Calculated properties

Task: estimate the PBEsol result for LaRu₃B₂ (P6/mmm, hexagonal).
Answer: calculated VBM–CBM gap 0.00 eV

Task: estimate the RPBE result for ZnO (F4̄3m, cubic) ((001) biaxial strain, ε = +1.5%).
Answer: cell volume per atom 12.9 Å³ per atom
Experimentally, unstrained ZnO (P63mc) has a volume of 11.90 Å³/atom (293 K, diffraction).